{"compound": "Cu", "space_group": "Fm-3m", "expt.": "volume = 11.58 Å³/atom (diffraction)", "method": "EAM (force field)", "V/N [Å^3/atom]": 11.8}
{"compound": "CuAlW2O8", "space_group": "P2", "method": "DFT (PBEsol)", "V/N [Å^3/atom]": 10.3}
{"compound": "Ge3Si3N8", "space_group": "Pm", "system": "-3% (001) biaxial strain, out-of-plane dimension fixed", "method": "mBJ", "electron effective mass m* [m0]": 0.42}
{"compound": "CsCl-type FeCo", "expt.": "ordered moment = 3 μB (B2, for Fe, ordered alloy, approximate value, polarised neutron diffraction)", "method": "WC", "average DOS within approximately ±0.2 eV of the Fermi level [states/eV per atom]": 0.757, "near-EF spin polarization [%]": -61.17, "largest atomic spin magnetic moment [μB]": 2.725}
{"compound": "CuZn2AlSe4", "space_group": "I-42m", "method": "DFT (r2SCAN)", "directionally averaged hole effective mass (harmonic mean) [m0]": 0.415}
{"compound": "tetragonal perovskite BaTiO3", "system": "+2% isotropic strain within the (110) plane", "expt.": "unstrained BaTiO3 (tetragonal, P4mm): band gap = 3.2 eV (approximate)", "method": "GW (G0W0 from PBE)", "calculated band gap Eg [eV]": 3.28}
{"compound": "Li4Fe4PAs3", "space_group": "Amm2", "method": "MS2", "remark": "doubtful: the result may owe much to the strain of another method's geometry", "average DOS within approximately ±0.4 eV of the Fermi level [states/eV per atom]": 0.301, "near-EF spin polarization [%]": 1.31, "largest atomic spin magnetic moment [μB]": 0.814}
{"compound": "Hf2TiN3", "space_group": "Immm", "system": "-0.8% isotropic strain within the (001) plane", "method": "DFT (PBEsol)", "average DOS within approximately ±0.2 eV of the Fermi level [states/eV per atom]": 0.373}
{"compound": "MgMnTe2", "space_group": "P-4m2", "method": "DFT (PBE)", "V/N [Å^3/atom]": 32.6}
{"compound": "beta-Si3N4", "space_group": "P63/m", "system": "-2% biaxial strain in the (10-10) plane", "expt.": "Si3N4 (amorphous): electron mass = 0.5 m_e (film, approximate value)", "method": "DFT (PBEsol)", "electron effective mass m* [m0]": 0.68}
{"compound": "TiTaNb2Ni8", "space_group": "R3m", "method": "PET-OMat-S (machine-learned potential)", "polycrystalline shear modulus in the Voigt-Reuss-Hill approximation [GPa]": 87.11, "Young's modulus (Voigt–Reuss–Hill average) [GPa]": 227.7, "elastic stiffness c11 [GPa]": 321.6, "elastic stiffness c12 [GPa]": 141.1, "elastic stiffness c13 [GPa]": 130.1, "elastic stiffness c33 [GPa]": 322.0}
{"compound": "Zn4Se3Te", "system": "2D sheet", "method": "DFT (PBEsol)", "remark": "doubtful", "ionisation energy [eV]": 5.29}
{"compound": "C14 Laves phase NbFe2", "space_group": "P6_3/mmc", "method": "DFT (PBEsol)", "magnetic moment [μB/atom]": 0.70}
{"compound": "Ta2NbN3", "space_group": "P3", "system": "-1.6% uniaxial deformation along [11-20]", "method": "RPBE", "remark": "doubtful: the average over energy may be far from the value at the Fermi level itself, and can even change the other way", "average DOS within approximately ±0.4 eV of the Fermi level [states/eV per atom]": 0.123}
{"compound": "TaNbN2", "space_group": "P-6", "system": "+2% uniaxial deformation along [0001]", "method": "DFT (PBE)", "calculated band gap Eg [eV]": 0.00}
{"compound": "CaIn", "space_group": "Pm-3m", "method": "DFT (PBE)", "bulk elastic modulus [GPa]": 34}
{"compound": "SnSrHf2O6", "space_group": "P4/mmm", "system": "at a pressure of 3 GPa", "method": "PET-OMat-S (machine-learned potential)", "remark": "without LO-TO splitting", "ω_max(Γ) [cm⁻¹]": 787}
{"compound": "InGaSSe", "system": "2D sheet, in-plane εxx = εyy = -0.5%", "method": "DFT (PBE)", "electron effective mass m* [m0]": 0.21}
{"compound": "ZrHfO4", "space_group": "C2/m", "method": "DFT (r2SCAN)", "heat of formation [eV atom⁻¹]": -3.73}
{"compound": "CaTaFe4", "space_group": "F-43m", "method": "rev-vdW-DF2", "calculated band gap Eg [eV]": 0.00}
{"compound": "In2NP", "space_group": "Pmc21", "system": "+2% uniaxial strain along [100]", "method": "SevenNet-l3i5+D3(BJ) (machine-learned potential)", "remark": "without LO-TO splitting", "ω_max(Γ) [cm⁻¹]": 472}
{"compound": "MgHgS2", "space_group": "R3m", "method": "DFT (PBE)", "heat of formation [eV atom⁻¹]": -0.76}
{"compound": "CdZn3SO3", "space_group": "Pm", "system": "+1.5% isotropic strain within the (001) plane", "method": "PET-OMat-S (machine-learned potential)", "E_strain [meV atom⁻¹]": 1.853, "average in-plane stress (tensile positive) [GPa]": 1.356}
{"compound": "Cr2FeRuN", "space_group": "P4/mmm", "system": "at a pressure of 3 GPa", "method": "DFT (r2SCAN)", "V/N [Å^3/atom]": 10.5}